With PET-OMAD-S+D3(BJ) (machine-learned potential), we obtain for YSc2AlN4 in Cccm a volume of 11.1 Å³ per atom.
Calculations on hexagonal GeSi$_{2}$C$_{3}$ in P6$_{3}$mc with GFN1-xTB (tight binding) yield a volume of 11.6 Å³ per atom.
With PBE, we obtain for hexagonal InGaO$_{3}$ a volume of 12.1 Å³ per atom. In experiments on it, the volume is 11.42 Å³/atom (diffraction).
Calculations on Mg6CdZnO8 in C2/m (+2.25% uniaxial strain along [100]) with PBE yield a volume of 10.3 Å³ per atom.
With r2SCAN, we obtain for cubic Ti$_{2}$C (under biaxial strain of +1.5% in the (001) plane) a volume of 13.5 Å³ per atom.
Calculations on Li4CoZnIn2 in R3m with WC yield a volume of 15.3 Å³ per atom.
Calculations on HfTa3C2N2 in P3m1 (-2.4% uniaxial strain along [0001]) with SevenNet-l3i5 (machine-learned potential) yield a volume of 11.6 Å³ per atom.
Calculations on trigonal In$_{4}$Te$_{2}$SeS in P3m1 (P3m1 configuration, 12% heteroatomic pairs) with PBE+D3(BJ) yield a volume of 31.3 Å³ per atom.
With PET-OMat-S (machine-learned potential), we obtain for trigonal CaCd$_{2}$As$_{2}$ in P$\bar{3}$m1 a volume of 24.8 Å³ per atom. Measurements on it find a volume of 23.99 Å³/atom (diffraction).
With SevenNet-0 (machine-learned potential), we obtain for monoclinic Ti$_{4}$AlSiC$_{2}$ in Pm (pressure: 10 GPa) a volume of 12.4 Å³ per atom.
Calculations on Cd5Se2Te3 in R3m with PBE yield a volume of 33.7 Å³ per atom.
Calculations on trigonal Cd$_{6}$SSe$_{3}$Te$_{2}$ in P3m1 with PET-OMat-S+D3(BJ) (machine-learned potential) yield a volume of 30.0 Å³ per atom.
With PBEsol, we obtain for Li2Sn2C3 in R3m (at 4 GPa) a volume of 13.3 Å³ per atom.
Calculations on 4H-ZnSe with PET-MAD-S 1.6 (machine-learned potential) yield a volume of 22.8 Å³ per atom. Experimentally, ZnSe (F-43m) has a volume of 22.55 Å³/atom (diffraction).
With GFN1-xTB (tight binding), we obtain for trigonal WMoSe$_{4}$ in P$\bar{3}$m1 (remark: doubtful: it relaxed to a cell whose proportions differ from the given one's by over 8%) a volume of 19.3 Å³ per atom.
With SevenNet-0 (machine-learned potential), we obtain for orthorhombic HfO$_{2}$ in Pbca (under biaxial strain of +0.8% in the (001) plane) a volume of 11.8 Å³ per atom. When unstrained HfO2 (Pbca) is measured, the volume is 11.04 Å³/atom (diffraction).
With PBEsol, we obtain for PbMnAs2 in R3m (at 4 GPa) a volume of 24.2 Å³ per atom.
With LDA, we obtain for delta-WN in P-6m2 a volume of 9.9 Å³ per atom. Measurements on it find a volume of 10.23 Å³/atom (diffraction).
Calculations on trigonal HfZrBr$_{3}$Cl$_{3}$ in P31m (pressure: 1 GPa) with PBE+D3(BJ) yield a volume of 26.9 Å³ per atom.
Calculations on orthorhombic WB$_{4}$ in Immm (under biaxial strain of +1.5% in the (001) plane) with PBEsol yield a volume of 8.7 Å³ per atom. As measured, unstrained WB4 (P63/mmc) has a volume of 7.42 Å³/atom (diffraction).
Calculations on cubic Ba$_{2}$CaWO$_{6}$ (under biaxial strain of +0.8% in the (001) plane) with PBEsol yield a volume of 14.9 Å³ per atom. Experiment gives unstrained Ba2CaWO6 (I4/m) a volume of 14.81 Å³/atom (diffraction).
Calculations on rhombohedral Cd$_{2}$HfGeO$_{6}$ in R3 (pressure: 4 GPa) with PET-OMAD-S (machine-learned potential) yield a volume of 11.1 Å³ per atom.
With PBE, we obtain for hexagonal ZnIn$_{2}$GeO$_{6}$ in P$\bar{6}$m2 a volume of 12.5 Å³ per atom.
With PBE, we obtain for tetragonal CsSnClI$_{2}$ in P4/mmm a volume of 45.0 Å³ per atom.